DFT results

Task: estimate the PW91 result for GaAuO$_{2}$ (space group P6$_{3}$/mmc, hexagonal) (remark: doubtful).
Answer: electronic DOS in a window of about ±0.2 eV centered on the Fermi energy 0.051 states/eV per atom

Task: estimate the HSE03 result for In$_{2}$O$_{3}$ (space group Fdd2, orthorhombic).
Answer: computed bandgap energy 1.66 eV
Experiment gives In2O3 (cubic, Ia-3) a band gap of 2.8 eV (direct).

Task: estimate the PBE result for Pb$_{2}$Cs$_{2}$Cl$_{3}$I$_{3}$ (space group P$\bar{4}$m2, tetragonal) (remark: without LO-TO splitting).
Answer: top zone-centre optical mode 193 cm⁻¹

Q: What does r²SCAN+D3(BJ) give for YBr (space group P$\bar{3}$m1, trigonal) (keeping the YI lattice)?
A: The softest optical mode frequency at q = 0 (negative if unstable) is 26.39 cm⁻¹.

Q: What does PET-OMat-S (machine-learned potential) give for ZnLa4HgSe8 (space group I-4) (+1% biaxial strain in the (001) plane)?
A: The strain energy per atom is 1.181 meV atom⁻¹ and the direction-averaged in-plane stress σ$_{ip}$ (positive for tension) is 0.591 GPa.

Task: estimate the r²SCAN+rVV10 result for MgHgI4 (space group P-4m2).
Answer: V/N 40.1 Å^3/atom

Q: What does HSE06@PBE give for BeNaAs (space group F$\bar{4}$3m, cubic)?
A: The computed bandgap energy is 2.29 eV.

Q: What does GW (G0W0@PBE) give for β-InSe?
A: The computed bandgap energy is 0.93 eV.
Experimentally, InSe (P63/mmc) has a band gap of 1.34 eV (as the energy of the lowest free exciton, at 17 K, by optical absorption, on a single crystal).

Task: estimate the PBE result for HfSi$_{2}$ (space group Fm$\bar{3}$m, cubic) (remark: doubtful: it includes the strain energy of another functional's geometry).
Answer: structural energy difference relative to the Cmcm form 807.8 meV atom⁻¹

Task: estimate the Tersoff (force field) result for Ge2Si (space group I-4m2) (-2% biaxial strain in the (110) plane).
Answer: strain energy per atom 8.603 meV atom⁻¹ and direction-averaged in-plane stress σ$_{ip}$ (positive for tension) -3.232 GPa

Q: What does EAM (force field) give for CoCu2Al2 (space group R3m) (+2% biaxial strain in the (0001) plane)?
A: The V/N is 13.9 Å^3/atom.

Task: estimate the EAM (force field) result for W$_{4}$Ta$_{3}$ (space group R3, rhombohedral) (under +3% shear between [1$\bar{1}$00] and [11$\bar{2}$0]).
Answer: strain energy per atom 5.510 meV atom⁻¹ and shear stress σ$_{s}$ 3.580 GPa